Simulation summary

r2SCAN+rVV10 run on CoK₂S₂ (Ibam) finished: V/N = 25.1 Å³/atom
r²SCAN run on Ga₅GdPt₂ (Immm) finished: E_form = -0.69 eV atom⁻¹
r2SCAN+rVV10 run on AuGaPo₄Zn₂ (I-4) finished: E_form = -0.13 eV atom⁻¹
r²SCAN run on HfPd₃ (Pm-3m) finished: E_form = -0.86 eV atom⁻¹; vs experimental value: HfPd3 (P63/mmc): formation enthalpy = -354 kJ/mol
r²SCAN run on GaNi₂ (P6₃/mmc) finished: ρ_calc = 9.05 g cm⁻³, energy relative to competing phases = 31 meV/atom, energy of cohesion = 4.35 eV atom⁻¹, N(EF) = 0.39 per eV per atom
r²SCAN run on CuReTi₃ (I4mm) finished: V/N = 15.2 Å³/atom
r²SCAN run on Mg2Ti2C (P-3m1), no spin finished: shear modulus G = 52 GPa, Young modulus = 129 GPa
r2SCAN+rVV10 run on Rb2LiScI6 (Fm-3m) finished: E_form = -1.52 eV atom⁻¹
r²SCAN run on magnesium cyanamide (R-3m) finished: E_form = -0.75 eV atom⁻¹; vs experimental value: formation enthalpy = -60.3 kcal/mol (298 K)
r²SCAN run on BaN₄SnZn₃ (Cm) finished: calculated electronic band gap = 0.82 eV
r2SCAN+rVV10 run on AsK₂N₃O₂ (Ama2) finished: ρ_calc = 2.79 g cm⁻³, energy relative to competing phases = 182 meV/atom, energy of cohesion = 4.00 eV atom⁻¹
HSE run on wurtzite zinc oxide finished: calculated electronic band gap = 2.53 eV; vs experimental value: band gap = 3.35 eV (300 K)